Computed values

Q: What does BEEF-vdW give for the (110) Sn5As4P surface in No. 139 (11.3 Å film) (remark: doubtful: it includes the strain energy of another functional's geometry)?
A: The specific surface energy is 0.31 J m⁻².

Task: estimate the MACE-MPA-0 (machine-learned potential) result for Nb-site Ir (IrNb) (7-fold site) in Nb5Te4 in No. 87 (1 in 15).
Answer: substitutional energy 0.56 eV

Task: estimate the PBEsol result for the (100) TiFePt2 surface in No. 139 (5.8 Å film) (remark: doubtful).
Answer: net magnetic moment μ 0.54 μ_B/atom

Task: estimate the PBEsol result for Al-site Mo (MoAl) in aluminum diboride (AlB2) in No. 191 (1 in 24) (remark: doubtful).
Answer: DOS near EF (about ±0.4 eV) 0.129 states/eV per atom

Q: What does PBEsol give for the (110) Pt4PdNi5 surface in No. 123 (7.6 Å film)?
A: The DOS near EF (about ±0.2 eV) is 1.641 states/eV per atom, the spin polarisation in the vicinity of the Fermi level is -52.90 % and the largest on-site spin moment is 0.788 μ_B.

Q: What does HSE06 give for the (100) surface of V4W5 in I4/mmm (9.2 Å film) (remark: doubtful: it includes the strain energy of another functional's geometry)?
A: The specific surface energy is 3.14 J m⁻².

Q: What does r2SCAN give for Ag5Pb2O6 in No. 162?
A: The lattice parameter a is 5.956 Å and the c-axis lattice parameter is 6.469 Å.
Experimentally, it has a = 5.932, c = 6.41 Å (hexagonal layered, Kagome silver layers, powder, diffraction).

Task: estimate the PET-OMat-S+D3(BJ) (machine-learned potential) result for the (110) surface of NiTeO4 in Imma (4.3 Å film) (remark: not the ground state).
Answer: specific surface energy 0.86 J m⁻²

Q: What does PET-OMAD-S (machine-learned potential) give for Ba5Mg4In4 in No. 12 (remark: without LO-TO splitting)?
A: The highest optical phonon frequency at Γ is 207 1/cm.

Q: What does HSE06 give for a neutral vacancy on the Zn sublattice (VZn) in CaZn4Al2 in No. 139 (28-atom cell, from the pure elements) (remark: doubtful: it includes the strain energy of another functional's geometry)?
A: The ΔEf is -0.02 eV.

Q: What does rMS-RPBEl give for a (101) slab of lanthanum tantalate (LaTaO4) in No. 88 (14.6 Å film)?
A: The electron affinity χ is 0.85 eV.

Task: estimate the r2SCAN result for In5Al2P5Sb2 in No. 160.
Answer: lattice parameter a 4.220 Å and c-axis lattice parameter 72.67 Å